HgMgSeTe (space group No. 123) was studied in PET-OMat-S (machine-learned potential) (remark: without LO-TO splitting), where its highest phonon wavenumber at q = 0 (without LO–TO splitting) equals 171 cm-1. Si3As4 (space group Fd-3m) was studied in r2SCAN (remark: doubtful), where its N(E) within ~0.4 eV of E_F equals 0.371 states/eV per atom. Within PBEsol, AlFeLa2O6 (space group No. 123) is found to have an average volume per atom of 10.8 A^3/atom. Within r2SCAN, S5Sn4Zn (space group No. 139) (using the Sn4ZnSe5 cell parameters) is found to have a mean nearest-neighbour (NN) spacing of 2.455 Å and an average S-site bond length (first coordination sphere) of 2.912 Å. FeO3Sc (space group No. 155) was studied in r2SCAN, where its net magnetization equals 0.00 μ_B/atom. Within PET-OMat-S (machine-learned potential), AgH3Zn (space group No. 221) is found to have an average volume per atom of 9.7 A^3/atom. Mo3S8Ta (space group No. 187) (+3% (0001) biaxial strain) was studied in GFN1-xTB (tight binding) (remark: doubtful: it relaxed to a cell whose proportions differ from the given one's by over 8%), where its N(E) within ~0.4 eV of E_F equals 0.236 states/eV per atom, its E_strained − E_unstrained equals 18.35 meV/atom and its average of the two in-plane principal stresses (tension taken as positive) equals 5.191 GPa. Within PBE, H3ILi4O3 (space group No. 11) (remark: without LO-TO splitting) is found to have a highest phonon wavenumber at q = 0 (without LO–TO splitting) of 3653 cm-1. Within PET-OMat-S (machine-learned potential), MnNi2O6Ti (space group No. 146) is found to have a c44 of 82.02 GPa, a ν_VRH of 0.290, a longitudinal sound speed in the polycrystalline material of 7.440 km s⁻¹, a v_t (polycrystal) of 4.044 km s⁻¹ and a Debye temperature (elastic) of 621.0 K. CaGa2C2 (space group P2/m) was studied in r2SCAN, where its average volume per atom equals 14.7 A^3/atom. Fe2MnNi6Pd3 (space group No. 25) was studied in PBE, where its net magnetization equals 1.20 μ_B/atom. Within PBE, HfZrW4 (space group F-43m) (+3% biaxial strain in the (001) plane) is found to have a N(E) within ~0.2 eV of E_F of 0.453 states/eV per atom, an E_strained − E_unstrained of 30.33 meV/atom and an average of the two in-plane principal stresses (tension taken as positive) of 8.405 GPa. Within LDA, GaAl2As2Sb (space group P3m1) is found to have a bulk modulus of 66 GPa. In the lab, Sb2Se3 (R-3m) shows a = 4.02 Å (film, 15 nm, RHEED). In the lab, Sb2Se3 (orthorhombic, Pnma) shows a density of 5.81 g/cm³ (298 K). Within PBE+D3(BJ), rhombohedral antimony selenide is found to have a theoretical density of 6.090 g/cm³, a mean nearest-neighbour (NN) spacing of 2.835 Å, an a of 4.022 Å, a unit-cell parameter c of 28.06 Å and an average Se-site bond length (first coordination sphere) of 2.887 Å. Within vdW-DF, SnSi3O8 (space group P2/m) (+1.5% uniaxial strain along [001], other dimensions held) is found to have a theoretical minimum vertical band gap of 2.831 eV. Ba2NbO6V (space group No. 123) (under uniaxial strain of +1.5% in the [001] direction) was studied in PBE, where its N(E) within ~0.2 eV of E_F equals 0.274 states/eV per atom and its spin polarization near the Fermi level equals 52.71 %.